Computed values

Formula  Space group  System  Theory  Remark  Result  measured
Cs2ZnGe3Te8  P212121  -  vdW-DF-cx  -  a-axis length 8.121 Å; cell parameter along the b axis 12.911 Å; lattice parameter c 18.717 Å  a = 8.134, b = 13.114, c = 18.826 Å (293 K, diffraction, on the paper's own axes)
Cd₁₂Ge₁₇B₈O₅₈  P4̄, No. 81  -  r²SCAN  -  cohesive energy (E_c) 4.97 eV per atom  -
rutile titania  P4₂/mnm, No. 136  with r2SCAN cell and atomic positions  PBEsol-1/2  -  calculated direct gap E_g^dir 3.29 eV  smallest direct gap = 3.2 eV (rutile)
celestine (strontium sulfate)  Pnma, No. 62  -  GGA-PBEsol  -  heat of formation -2.3 eV per atom  formation enthalpy = -345.3 kcal/mol (celestite, 298 K)
ilmenite ferrous titanate  R3̄, No. 148  -  DFT-LDA  -  volume 10 Å3/atom  volume = 10.53 Å³/atom (diffraction)
table salt (NaCl)  -  -  vdW-DF2  without LO-TO splitting  highest-frequency Γ mode without LO–TO splitting 163 cm^-1  NaCl (Fm-3m): highest zone-centre phonon = 164 cm⁻¹ (film, far-infrared transmission)
orthorhombic yttrium trifluoride  Pnma, No. 62  -  PBE0  -  calculated energy gap 10.9 eV  -
calcite-type ferrous carbonate  -  -  DFT-LDA  -  B_0 138 GPa  bulk modulus = 117 GPa
YbIn3  Pm-3m  -  revPBE+D3  -  a-axis length 4.563 Å  a = 4.616 Å (diffraction)
TiNiSb  F4̄3m, No. 216  -  GGA-PBE  -  heat of formation -0.5 eV per atom  -
orthorhombic germanium monosulfide  Pnma, No. 62  -  PBE+D3  D3 may have made this false  ε_s 22  static permittivity = 25.1 (along c)
LuCoC₂  Amm2, No. 38  -  PBE+D3  -  volume 11 Å3/atom  -
Be3Mn4Si3O12S  P-43n  -  AM05  -  a-axis length 8.244 Å  a = 8.291 Å (helvine)
C14 Laves phase NbFe2  P63/mmc  -  GGA-PBEsol  -  heat of formation -0.2 eV per atom  formation enthalpy = -40.8 kJ/mol, or -0.141 eV/atom (C14 Laves (MgZn2 type), drop solution calorimetry)
half-Heusler ZrCoSb  -  -  PBE+D3  -  volume 18 Å3/atom  -
neodymium scandate (NdScO₃)  Pnma, No. 62  -  GGA-PBEsol  of the electrons alone, at long wavelengths  refractive index (RI) 2.23; refractive index anisotropy (Δn) 0.0615  NdScO3 (Pnma): refractive index = 2.15 (film, ellipsometry at 400 nm)
nichromite (nickel chromite)  -  -  HSE06+D3  D3 may have made this false  calculated energy gap 3.5 eV  optical gap = 1.8 eV (spinel, ceramic, 298 K, UV-Vis absorption)
MgGa2S4  C2/c  -  HSE06+D3  -  calculated energy gap 3.4 eV  -
paraelectric antimony sulfide iodide  -  -  r²SCAN+D4  -  second-order elastic constant C33 29.4 GPa; second-order elastic constant C44 18.9 GPa; second-order elastic constant C66 7.0 GPa  -
tetragonal tungsten monoboride  -  -  revPBE+D3  -  B_0 369 GPa  bulk modulus = 381 GPa (powder, radial X-ray diffraction in a diamond anvil cell to 36 GPa)
olivine lithium ferrophosphate  -  -  PBE+D3  D3 may have made this false  heat of formation -2.0 eV per atom  formation enthalpy = -1616 kJ/mol, or -2.393 eV/atom (high-temperature drop calorimetry)
cobalt phosphorus trisulfide (CoPS₃)  C2/m, No. 12  -  DFT-LDA  -  local spin moment on Co 0.00 Bohr magnetons  ordered moment = 3.4 μB (monoclinic layered van der Waals, for Co, neutron diffraction)
niobium tin carbide MAX phase  -  -  LAK  -  B_0 156 GPa  bulk modulus = 180 GPa (MAX phase)
K2Mo2O7  P-1  -  RPBE  it relaxed far from the starting structure  heat of formation -2.0 eV per atom  -
gamma-CuI  F-43m  -  optB86b-vdW  -  isotropic shear modulus 14.1 GPa; polycrystalline elastic modulus E 38.2 GPa; ν_iso 0.355; second-order elastic constant C11 54.4 GPa; second-order elastic constant C12 38.5 GPa; second-order elastic constant C13 38.5 GPa  C11 = 45.1 GPa (sphalerite), C12 = 30.7 GPa (sphalerite)
post-perovskite calcium iridate  -  -  GGA-PBE  -  second-order elastic constant C33 327 GPa; second-order elastic constant C44 56.1 GPa; second-order elastic constant C66 66.1 GPa  -
hP12-tungsten diboride  P6₃/mmc, No. 194  -  PBE0  -  a-axis length 3.008 Å; lattice parameter c 13.875 Å  a = 2.984, c = 13.886 Å (polycrystal, powder XRD)
RhSb3  Im-3  -  r²SCAN0  -  volume 24 Å3/atom  volume = 24.59 Å³/atom (diffraction)
B2 YRh  Pm-3m  -  PBE0  -  a-axis length 3.410 Å  a = 3.41 Å (CsCl type, 298 K)
Heusler Co₂FeGe  Fm3̄m, No. 225  -  PET-OMat (a learned potential that was trained on PBE), at its own relaxed structure and not DFT's  -  volume 12 Å3/atom  -
FeB-type YPt  Pnma, No. 62  -  MS2  -  heat of formation -1.2 eV per atom  formation enthalpy = -1.078 eV/atom (powder, direct synthesis calorimetry at 1473 K)
rocksalt lead(II) selenide  Fm3̄m, No. 225  -  r²SCAN0  -  second-order elastic constant C33 134 GPa; second-order elastic constant C44 19.7 GPa; second-order elastic constant C66 19.7 GPa  C44 = 15.9 GPa (300 K)